First-principles data

DFT-PBEsol run on TiNi4Al5 [P4/mmm] finished: lowest zone-centre optic mode frequency (negative when imaginary) = 94.80 cm^-1, ρ_ph(300 K) in the ab plane = 11.56 uOhm cm, phonon resistivity ρ_ph parallel to c at T = 300 K = 17.37 uOhm cm, λ_e-ph = 0.267, mean free path l_e of conduction electrons at 300 K = 10.04 nm
DFT-PBEsol run on AgCuPbSiTe4 [I-4] finished: formation energy per atom = -0.05 eV per atom
PET-OMat-S (machine-learned potential) run on lautite (CuAsS) finished: volume = 19.7 Å³ per atom; vs lab value: volume = 19.35 Å³/atom (298 K, diffraction)
PET-OMat-S (machine-learned potential) run on IrRuSi2 [Pmn21] finished: volume = 13.9 Å³ per atom
PET-OMat-S (machine-learned potential) run on WPt [Pmma] finished: bulk modulus = 283 GPa
HSE06+BSE run on MgLa2TiO6 [C2/m], [001] axis strained uniaxially by -1.2% (remark: doubtful) finished: binding energy of the lowest Q = 0 exciton = 0.749 eV, energy of the lowest optically active exciton = 4.500 eV, index of refraction n at a wavelength of 589 nm accounting for electron-hole attraction = 2.279
DFT (r2SCAN) run on rock-salt TiC [Fm-3m], -1.5% uniaxial strain along [001] (remark: without LO-TO splitting) finished: top zone-centre optical mode = 548 cm^-1
DFT (LDA) run on RbInSe [Cmcm] finished: volume = 31.7 Å³ per atom
rigid-ion Morse (force field) run on BaCaTi2O6 [R3] finished: G_VRH = 54.68 GPa, Hill Young's modulus E_H = 142.9 GPa, maximum phonon frequency at Γ (simulation cell) = 785.8 cm^-1, ΔH_mix relative to CaTiO3 (R-3) and BaTiO3 (R-3) = 26.40 meV atom⁻¹, ν_VRH = 0.307, longitudinal wave speed c_L in a polycrystal = 6.593 km/s
SOGGA run on AgInSeS [I2_12_12_1] finished: formation energy per atom = -0.36 eV per atom
GW (G0W0@HSE06) run on vacancy-ordered double perovskite rubidium hexachlorostannate(IV) [Fm-3m], [001] axis strained uniaxially by -2% finished: theoretical lowest direct band-gap energy E_dir = 5.612 eV; vs lab value: unstrained Rb2SnCl6 (Fm-3m): optical gap = 4.42 eV (powder, diffuse reflectance)
PET-OMat-S (machine-learned potential) run on WCo3Al2 [P4/mmm] finished: formation energy per atom = -0.39 eV per atom
DFT-PBEsol run on V3InC2 [P6_3/mmc] finished: lowest zone-centre optic mode frequency (negative when imaginary) = 62.65 cm^-1, ρ_ph(300 K) in the ab plane = 18.39 uOhm cm, phonon resistivity ρ_ph parallel to c at T = 300 K = 80.71 uOhm cm, λ_e-ph = 0.308, mean free path l_e of conduction electrons at 300 K = 5.530 nm
MACE-MPA-0 (machine-learned potential) run on PdNi2Ga [P4/mmm] finished: lowest zone-centre optic mode frequency (negative when imaginary) = 114.6 cm^-1
DFT-PBEsol run on PtNiSi [P3m1], +1.2% uniaxial strain along [1-100] finished: λ_e-ph = 0.259, mean free path l_e of conduction electrons at 300 K = 10.80 nm
vdW-DF3-opt1 run on YSc3P4 [Pm-3m] finished: volume = 19.3 Å³ per atom
PET-OMat-S (machine-learned potential) run on Ti2CdN [Cmcm], at the lattice parameters of Zr2CdN (remark: without LO-TO splitting) finished: top zone-centre optical mode = 474 cm^-1
DFT (r2SCAN) run on MgCd2Zn3Se6 [P3m1] finished: volume = 25.3 Å³ per atom
PET-OMat-S (machine-learned potential) run on Fe5Ga [C2/m] finished: bulk modulus = 138 GPa
DFT-PBEsol run on LaBi2O4Br [P4/mmm] (remark: without LO-TO splitting) finished: top zone-centre optical mode = 499 cm^-1
hybrid DFT (HSE06) run on Na2CsNbO4 [I-42m] (remark: doubtful) finished: hole conductivity effective mass (directional harmonic mean) = 2.351 m_e
AM05 run on ordered Mg0.2Cd0.8Te [I-4m2], (001) in-plane biaxial strain of -2% finished: volume = 34.5 Å³ per atom
DFT-PBEsol run on Lu4C2SSe [P-6m2] (remark: doubtful) finished: electrical resistivity at 300 K = 67.9 uOhm cm
DFT (r2SCAN) run on Ba4Sn3O10 [I4/mmm] finished: a = 4.143 angstrom, cell parameter along the c axis = 29.83 angstrom, theoretical density = 6.912 g cm⁻³, mean nearest-neighbour (NN) spacing = 2.235 angstrom